First-principles data

Q: What does r²SCAN give for hexagonal gallium sesquiselenide (P61, no. 169) (biaxial ε∥ = +0.5%, (10-10) plane)?
A: The atomic volume is 25.5 A^3/atom.
Experiment gives unstrained Ga2Se3 (Cc) a volume of 24.56 Å³/atom (diffraction).

Q: What does r²SCAN give for KCo2S2 (I4/mmm)?
A: The net spin moment is 1.00 μB per atom.

Task: estimate the HSE06 result for TiV3In2Ge2 (P3m1).
Answer: enthalpy of formation 0.08 eV atom⁻¹

Task: estimate the HSE06 result for Mo2AuSe4 (Fd-3m) (remark: not the ground state).
Answer: density of electronic states g(E) within roughly 0.4 eV on either side of the Fermi level 0.323 states/eV per atom, degree of spin polarisation around EF 89.73 % and largest local spin magnetic moment μ_spin 2.308 μ_B

Task: estimate the r²SCAN result for orthorhombic AgTeS2 (Pmn21, no. 31) (biaxial ε∥ = +1%, (010) plane).
Answer: longest Te bond length in the first coordination shell 2.378 Å and relative change in the (010) interplanar spacing -0.501 %

Task: estimate the LDA result for scheelite-type NaO4I ((001) plane strained biaxially by +1%, remaining dimensions unchanged).
Answer: E(ε) − E(0) 0.904 meV/atom and mean biaxial stress (tension positive) 1.069 GPa

Task: estimate the vdW-DF-cx result for La3RuSn (Pm-3m).
Answer: density of electronic states g(E) within roughly 0.2 eV on either side of the Fermi level 0.583 states/eV per atom, modulus of rigidity (Hill average) 29.76 GPa, isotropic Young's modulus in the Voigt–Reuss–Hill (VRH) scheme 76.35 GPa, stiffness matrix element C11 107.4 GPa, stiffness matrix element C12 34.19 GPa and stiffness matrix element C44 25.90 GPa

Q: What does r²SCAN give for CuInTe2 (R3m)?
A: The enthalpy of formation is -0.32 eV atom⁻¹.
Measurements on CuInTe2 (I-42d) find a formation enthalpy of -107.1 kJ/mol.